Simulation summary

| Formula | Symmetry | System | Functional | Remark | Result | experiment |
|---|---|---|---|---|---|---|
| WMoSe6 | Pmma | - | DFT-PBEsol | doubtful: it relaxed to a cell whose proportions differ from the given one's by over 8% | volume 33.6 Å³ per atom | - |
| LaNaOS | P4/nmm | - | GW (G0W0@PBE) | - | computed band gap 4.55 eV | - |
| TiNiGeSi | Pm | uniaxial [100] strain of +1% | DFT-PBEsol | - | density of states within about 0.2 eV of the Fermi level 0.589 states/eV per atom; energy relative to the unstrained cell 0.635 meV/atom; uniaxial stress, positive in tension 1.666 GPa | - |
| Hf3Ge2 | P4/mbm | - | DFT-PBE | - | density of states within about 0.2 eV of the Fermi level 0.696 states/eV per atom | - |
| AgCuAl | P3m1 | at 6 GPa | DFT-PBEsol | - | lowest optical phonon at the zone centre (negative if imaginary) 89.93 cm⁻¹ | - |
| NbVSi4 | P2 | - | DFT-PBE | - | lattice constant a 4.686 Å; lattice constant b 13.02 Å; lattice constant c 4.706 Å; β of the conventional cell 119.6 ° | - |
| PbTi2SiO6 | P4mm | - | hybrid DFT (HSE06) | - | computed smallest direct gap 1.913 eV | - |
| Al4PAs2Sb | Pmm2 | uniaxial [001] strain of +0.5% | DFT-PBEsol | - | longest distance from Al to its first shell of neighbours 2.613 Å; mean transverse strain -0.166 % | - |
| As4SeO | Pc | - | rev-vdW-DF2 | - | density of states within about 0.4 eV of the Fermi level 0.340 states/eV per atom | - |
| SnSiSe4 | P-3m1 | - | DFT-PBE | - | volume 45.9 Å³ per atom | - |
| Bi2RuFeO6 | C2/m | - | r²SCAN+rVV10 | - | density of states within about 0.2 eV of the Fermi level 0.304 states/eV per atom; spin polarisation near the Fermi level -86.94 %; largest spin moment on one atom 4.005 μB | - |
| Sn | P63/mmc | -0.8% biaxial strain in the (11-20) plane | GFN1-xTB (tight binding) | - | volume 34.2 Å³ per atom | unstrained Sn (I41/amd): volume = 27.05 Å³/atom (diffraction) |
| Mg2CdZnO4 | P4/mmm | - | DFT (LDA) | - | lowest optical phonon at the zone centre (negative if imaginary) 117.4 cm⁻¹ | - |
| CsCl-type CsBr | Pm-3m | - | DFT (LDA) | - | computed smallest direct gap 4.530 eV | band gap = 7.3 eV (CsCl type, mostly low-temperature values) |
| Co3Ag3Sb2 | P4mm | - | DFT (r2SCAN) | doubtful: it includes the strain energy of another functional's geometry | energy of formation 0.21 eV per atom | - |
| CdPbAs2 | P-4m2 | under 2 GPa | AM05 | - | computed band gap 0.00 eV | - |
| CoAl3 | P4/mmm | +0.8% biaxial strain in the (001) plane | r²SCAN+rVV10 | - | density of states within about 0.2 eV of the Fermi level 0.414 states/eV per atom; mean Fermi velocity 6.049 10⁵ m/s; energy relative to the unstrained cell 1.274 meV/atom; mean in-plane stress, positive in tension 1.899 GPa | - |
| CsRbClI | R3m | - | PET-OMAD-S (machine-learned potential) | - | energy of formation -1.80 eV per atom | - |
| WTe2 | - | nanosheet, uniaxial strain of +1.6% in the sheet plane, transverse to the shortest primitive vector | DFT-PBEsol | - | electron affinity 3.64 eV | - |
| Zn4S2SeTe | P3m1 | P3m1 ordered phase, 30% dissimilar pairs | PET-MAD-S 1.6+D3(BJ) (machine-learned potential) | - | energy relative to the P3m1 order with 20% unlike pairs 0.581 meV/atom | - |
| Sc2GaAlO6 | P-6m2 | (10-10) in-plane biaxial strain of -1.5% | DFT-PBEsol | - | lattice constant c 11.45 Å; density 4.468 g/cm³; mean distance to the nearest neighbour 1.923 Å; shortest distance from Al to its first shell of neighbours 1.834 Å; longest distance from Al to its first shell of neighbours 1.890 Å; strain normal to the (10-10) plane 1.442 % | - |
| ZnCd | Fd-3m | - | PBE+SOC | - | computed band gap 0.00 eV | - |
| NaLiB2O4 | I-4 | under 4.5 GPa | DFT-PBE | - | change in volume -2.829 % | - |
| Pt3TeS2Se3 | - | nanosheet, +2% in-plane biaxial strain | GFN1-xTB (tight binding) | - | energy relative to the unstrained cell 6.498 meV/atom; mean in-plane stress, positive in tension 1.288 N/m | - |